With DFT-PBEsol, we obtain for antiperovskite Sc3InN a room-temperature resistivity of 19.6 uOhm cm.
With DFT-PBEsol, we obtain for Ti3InC2 in R3m, No. 160 a room-temperature resistivity of 13.5 uOhm cm.
Calculations on NaRh2AgBi2 in P-3m1, No. 164 with DFT-PBEsol yield a room-temperature resistivity of 23.5 uOhm cm.
With DFT-r2SCAN, we obtain for CsCl-type thorium monoselenide a room-temperature resistivity of 5.8 uOhm cm.
Calculations on YCdIn2 in P4/mmm with DFT-r2SCAN yield a room-temperature resistivity of 11.5 uOhm cm.
With DFT-r2SCAN, we obtain for TiVMoB2 in Pmc21, No. 26 a room-temperature resistivity of 10.6 uOhm cm.
Calculations on BaSrCu2 in P-6m2 with DFT-r2SCAN yield a room-temperature resistivity of 28.9 uOhm cm.
Calculations on LuSnGe in Cmcm, No. 63 with DFT-PBEsol yield a room-temperature resistivity of 15.4 uOhm cm.
With DFT-r2SCAN, we obtain for V2SnC MAX phase in P63/mmc a room-temperature resistivity of 24.6 uOhm cm.
Calculations on CoBe3Zn2 in R-3m, No. 166 with DFT-PBEsol yield a room-temperature resistivity of 9.6 uOhm cm.
With DFT-r2SCAN, we obtain for ThPo in Pm-3m, No. 221 a room-temperature resistivity of 9.9 uOhm cm.
With DFT-r2SCAN, we obtain for LaPt2Be2C in I4/mmm a room-temperature resistivity of 8.1 uOhm cm.
With DFT-r2SCAN, we obtain for cubic BaNbO3 a room-temperature resistivity of 9.9 uOhm cm.
With DFT-PBEsol, we obtain for Ca4Cd3 in I4/mmm a room-temperature resistivity of 14.9 uOhm cm.
With DFT-PBEsol, we obtain for LaAl2Ge2 in P-3m1 a room-temperature resistivity of 21.8 uOhm cm.
Calculations on CaIrH3 in Pm-3m, No. 221 with DFT-PBEsol yield a room-temperature resistivity of 2.3 uOhm cm.
Calculations on Li3PtH3 in P4/mmm, No. 123 with DFT-PBEsol yield a room-temperature resistivity of 10.4 uOhm cm.
Calculations on CaZnSn in P63mc, No. 186 with DFT-r2SCAN yield a room-temperature resistivity of 38.1 uOhm cm.
With DFT-r2SCAN, we obtain for CaNiAl4 in Cmcm a room-temperature resistivity of 12.8 uOhm cm.
With DFT-r2SCAN, we obtain for Y3AlBr3 in Pm-3m, No. 221 a room-temperature resistivity of 29.4 uOhm cm.
Calculations on Li2NiSi in F-43m, No. 216 with DFT-PBEsol yield a room-temperature resistivity of 7.4 uOhm cm.
With DFT-r2SCAN, we obtain for Zr6NiTe2 in P-62m a room-temperature resistivity of 44.4 uOhm cm.
With DFT-PBEsol, we obtain for ScAlGe in I4/mmm, No. 139 a room-temperature resistivity of 25.3 uOhm cm.
Calculations on In3Se4 in R-3m, No. 166 with DFT-PBEsol yield a room-temperature resistivity of 54.5 uOhm cm.
Calculations on LaOs2SiP in I4mm with DFT-r2SCAN yield a room-temperature resistivity of 28.9 uOhm cm.
With DFT-PBEsol, we obtain for PdPtTe2 in R3m, No. 160 a room-temperature resistivity of 15.1 uOhm cm.
Calculations on ThAsS in P4/nmm with DFT-PBEsol yield a room-temperature resistivity of 18.0 uOhm cm.
With DFT-r2SCAN, we obtain for ThCr2Si2-type LaIr2Si2 a room-temperature resistivity of 15.8 uOhm cm.
Calculations on K2AcNb3O9 in P4/mmm with DFT-PBEsol yield a room-temperature resistivity of 29.0 uOhm cm.
With DFT-r2SCAN, we obtain for SrZnAl2Si in I4mm, No. 107 a room-temperature resistivity of 29.8 uOhm cm.
In experiments on Ti2InC (P63/mmc), the resistivity is 20 μΩ cm (polycrystal, 295 K). Calculations on Ti2InC in P63/mmc, No. 194 with DFT-PBEsol yield a room-temperature resistivity of 11.4 uOhm cm.
With DFT-r2SCAN, we obtain for Sr2Hg in I4/mmm a room-temperature resistivity of 21.4 uOhm cm.